Simulation summary

In3AlP4 in P-43m by HSE -> calculated E_g (direct) 2.02 eV, mass density 4.24 g/cm3, signed distance to the hull of all other phases (positive above) 11 meV per atom [observed: In3AlP4 (alloy, P63mc): band gap 2.05 eV (nanostructure, 300 K, cathodoluminescence)]
CuTiF6 in P-1 by r2SCAN+U+rVV10 -> maximum atomic magnetic moment μ_max 0.80 Bohr magnetons, μ_0M_s 0.00 T, E(lowest non-FM order) − E(FM) -2 meV per magnetic atom
MgCdZn2Te4 in I-42m by r2SCAN+rVV10 -> shear elastic modulus 18 GPa, Young's modulus 47.1 GPa
monoclinic Ba2BiTaO6 by r²SCAN -> average volume per atom 15.8 Å³/atom